Calculated properties

We ran r²SCAN+rVV10 on HfCoCuSi₂ (space group I4̄m2) and found that its average volume per atom is 13.4 Å3/atom.

We ran PBEsol on Ti3Rh (space group Pm-3n) and found that its formation enthalpy is -0.43 eV/atom.

We ran optB88-vdW on HfW₂C₂ (space group R3̄m) (remark: doubtful: it includes the strain energy of another functional's geometry) and found that its formation enthalpy is -0.49 eV/atom.

When ZrRu₂Sn (space group Fm3̄m) ((001) biaxial strain, ε∥ = +1%, ε⊥ = 0) is calculated with MACE-MPA-0 (machine-learned potential), the elastic strain energy is 4.530 meV per atom and the average of the two in-plane principal stresses (tension taken as positive) is 4.202 GPa.

When SbAl₃P₄ (space group P3m1) is calculated with SG4, the lowest q = 0 optical phonon frequency ν_opt (minus sign if imaginary) is -42.37 cm-1.

We ran r²SCAN on AgAl₂O₃I (space group Cm) and found that its lowest q = 0 optical phonon frequency ν_opt (minus sign if imaginary) is 39.34 cm-1.

We ran r²SCAN on HfZn₃Ga₃ (space group R3̄m) (using the VZn₃Ga₃ cell parameters) and found that its mean nearest-neighbor separation is 2.642 Å and its mean distance between the hafnium site and the 12 closest atoms is 2.680 Å.

We ran LDA on RuRh2Al3 (space group P4/mmm) and found that its N(E) within ~0.2 eV of EF is 0.265 states/eV per atom.

When MgTiAu₄ (space group Cmmm) is calculated with PBEsol, the calculated band gap Eg is 0.00 eV.

When HfAg2Zn (space group Fm-3m) is calculated with MS0, the N(E) within ~0.2 eV of EF is 0.343 states/eV per atom and the mean Fermi speed is 6.641 10⁵ m/s.

We ran PBEsol+D3(BJ) on KNa2TlBr3Cl (space group Pm) (remark: doubtful: it includes the strain energy of another functional's geometry) and found that its mixing enthalpy with respect to P2/m KNa₂TlCl₄ and P2/m KNa₂TlBr₄ is 4.344 meV per atom.

When tricalcium tungstate (space group C2/m) is calculated with AK13 (remark: doubtful), the direction-averaged hole mass mh (harmonic mean) is 6.404 mₑ.

When TiCd₂Sn (space group P4/mmm) is calculated with PBEsol, the N(E) within ~0.2 eV of EF is 0.491 states/eV per atom, the mean Fermi speed is 4.566 10⁵ m/s, the Voigt–Reuss–Hill shear modulus is 40.95 GPa, the Young's modulus (Voigt–Reuss–Hill average) is 106.7 GPa, the single-crystal elastic constant C11 is 145.7 GPa and the single-crystal elastic constant C12 is 70.08 GPa.

When HfTi₂S₂Se₄ (space group P3m1) is calculated with rVV10, the N(E) within ~0.2 eV of EF is 0.234 states/eV per atom, the Voigt–Reuss–Hill shear modulus is 23.53 GPa, the Young's modulus (Voigt–Reuss–Hill average) is 58.50 GPa, the single-crystal elastic constant C11 is 115.0 GPa, the single-crystal elastic constant C12 is 27.16 GPa and the single-crystal elastic constant C13 is 14.17 GPa.

When Nb2TiAu2 (space group I4/mmm) (on the lattice of Nb2VAu2) is calculated with r²SCAN-L, the N(E) within ~0.2 eV of EF is 0.916 states/eV per atom.

When W3TiSi8 (space group P4/mmm) is calculated with r²SCAN+SOC, the formation enthalpy is -0.32 eV/atom.

We ran HISS on Lu₂PbI₂ (space group R3̄m) and found that its calculated band gap Eg is 0.54 eV.

When BaCa₅Si₂O₂ (space group Imm2) is calculated with PBEsol, the bulk modulus B is 58 GPa.

When MoCu2 (space group Fd-3m) is calculated with r²SCAN, the calculated density is 9.777 g/cm3, the mean nearest-neighbor separation is 2.511 Å, the a-axis lattice constant is 6.717 Å and the mean distance between the copper site and the 6 closest atoms is 2.375 Å.

We ran optB88-vdW on Sn₅HgSe₆ (space group C2/m) (remark: doubtful: it includes the strain energy of another functional's geometry) and found that its formation enthalpy is -0.41 eV/atom.

We ran rVV10 on HfTiSe₂Te₂ (space group P2/m) (uniaxially strained by +2% along [010], zero transverse strain) and found that its N(E) within ~0.2 eV of EF is 0.307 states/eV per atom, its elastic strain energy is 2.220 meV per atom and its uniaxial tensile stress (negative in compression) is 1.372 GPa.

When indium tantalate (space group Cmmm) (using the GaTaO₄ cell parameters) is calculated with SG4, the calculated band gap Eg is 2.79 eV.

When CaMg₂Sb₂ (space group P3̄m1) is calculated with PBEsol, the lowest q = 0 optical phonon frequency ν_opt (minus sign if imaginary) is 77.35 cm-1, the isotropic average of the lattice thermal conductivity tensor at 300 K is 5.043 W/(m K), the lattice contribution to the thermal conductivity normal to the c axis at 300 K is 5.037 W/(m K), the c-axis phonon thermal conductivity κph at T = 300 K is 5.055 W/(m K) and the isotropic average of the lattice thermal conductivity tensor at 300 K in the absence of isotopic disorder is 5.098 W/(m K). Experimentally, it has a thermal conductivity of 4.55 W/(m K) (polycrystal, 295 K, laser flash).

When Ti₂Sn₃S₇Se₃ (space group P3m1) is calculated with r²SCAN+D3(BJ), the lowest q = 0 optical phonon frequency ν_opt (minus sign if imaginary) is 14.99 cm-1.